Simulation summary

[PBEsol] sodium monoxide (Na2O) (#224): second-order elastic constant C11 = 27.71 GPa, second-order elastic constant C12 = 32.19 GPa, second-order elastic constant C44 = 14.30 GPa
[r2SCAN] ordered Sn0.5Ge0.5S1.5Se0.5 (#46), ε_biax = +3% in the (001) plane: E(ε) − E(0) = 12.03 meV atom⁻¹, average in-plane stress (tensile positive) = 2.823 GPa
[PET-OMat-S (machine-learned potential)] InBP2 (P-3m1) (remark: doubtful: it includes the strain energy of another functional's geometry): enthalpy of formation = 0.30 eV/atom
[PBEsol] NiFI, atomically thin sheet (remark: doubtful): electron work function = 4.49 eV
[PET-OMat-S (machine-learned potential)] TiPtSi2 (#51) (remark: doubtful: it relaxed to a cell whose proportions differ from the given one's by over 8%): G_Hill = 19.66 GPa, polycrystalline Young's modulus (Hill) = 56.56 GPa, Voigt-Reuss-Hill Poisson ratio ν_VRH = 0.438, aggregate compressional wave velocity VP = 4.542 km/s, transverse sound velocity vt of the polycrystalline aggregate = 1.506 km/s, elastic Debye temperature θD = 210.1 K
[GW (G0W0 from PBE)] hexagonal delafossite copper scandium oxide: calculated Eg = 3.53 eV; vs expt.: CuScO2 (phase not stated): optical gap = 3.3 eV
[rev-vdW-DF2] ordered PbS0.5Se0.5 (#38): mean atomic volume = 27.2 Å³/atom
[HSE06@PBE] indium(II) telluride (InTe), atomically thin sheet, at the lattice parameters of InSe: calculated minimum direct energy gap = 2.434 eV
[rigid-ion Morse (force field)] ordered Ge0.5Si0.5O2 (#65): mean atomic volume = 8.9 Å³/atom
[LDA] ZnWO4 (P2/c), +1.5% uniaxial strain along [100]: E(ε) − E(0) = 1.185 meV atom⁻¹, uniaxial tensile stress (negative in compression) = 2.382 GPa
[PET-OMat-S (machine-learned potential)] Fe (I4/mmm): mean atomic volume = 11.3 Å³/atom; vs expt.: Fe (Im-3m): volume = 11.73 Å³/atom (diffraction)
[GFN1-xTB (tight binding)] face-centered cubic platinum: mean atomic volume = 17.3 Å³/atom; vs expt.: volume = 15.09 Å³/atom (diffraction)
[PBEsol] HfVTi2O8 (#35): maximum distance from Hf to its first-shell neighbors = 2.072 Å
[MACE-MPA-0 (machine-learned potential)] 8H-SiC (P63mc): mean atomic volume = 10.6 Å³/atom; vs expt.: volume = 10.34 Å³/atom (8-layer polytype, diffraction)
[PBEsol] ordered In0.4Ga0.4Al0.2As (#5): mass density = 5.155 g/cm³, mean nearest-neighbour (NN) spacing = 2.497 Å, lattice parameter a = 5.827 Å, b-axis length = 29.25 Å, c-axis length = 5.826 Å, lattice parameter β (conventional cell) = 90.05 °
[PBE] VReSe2S2, atomically thin sheet, uniaxial strain of -0.5% in the sheet plane, transverse to the shortest primitive vector: lattice parameter a = 3.203 Å, b-axis length = 5.522 Å, mean nearest-neighbour (NN) spacing = 2.395 Å, z_max − z_min of the atomic positions = 3.380 Å, shortest center-to-vertex distance in the S coordination polyhedron = 2.337 Å, maximum distance from S to its first-shell neighbors = 2.381 Å
[PBEsol] CoCdSb2S2 (Pm), -3% biaxial strain in the (001) plane: calculated Eg = 0.00 eV
[GW (G0W0 from LDA)] ordered W0.5Mo0.5Te2 (#187), ε_biax = +3% in the (0001) plane: calculated Eg = 0.77 eV
[GFN1-xTB (tight binding)] ordered Sn0.25Si0.75 (#115), +0.75% uniaxial deformation along [110]: lowest optical-branch frequency at the BZ center (negative for an imaginary mode) = 73.70 1/cm
[LAK] TiSiC2 (P-4m2): harmonic mean of the directional hole effective masses = 1.258 m_0
[LDA] wurtzite zinc monosulfide, +2.4% uniaxial deformation along [11-20]: lowest optical-branch frequency at the BZ center (negative for an imaginary mode) = 61.71 1/cm
[GFN1-xTB (tight binding)] Ge2Si5C5 (#156), at p = 1 GPa (remark: doubtful: it relaxed to a cell whose proportions differ from the given one's by over 8%): near-Fermi-level density of states (DOS, window half-width ≈ 0.4 eV) = 0.238 states/eV per atom
[PET-MAD-S 1.6 (machine-learned potential)] Pb3GeSe4 (#221): bulk elastic modulus = 50 GPa
[PBE+D3(BJ)] ordered Hg0.25Cd0.5Zn0.25O (#156) (remark: doubtful: it includes the strain energy of another functional's geometry): enthalpy of formation = -0.87 eV/atom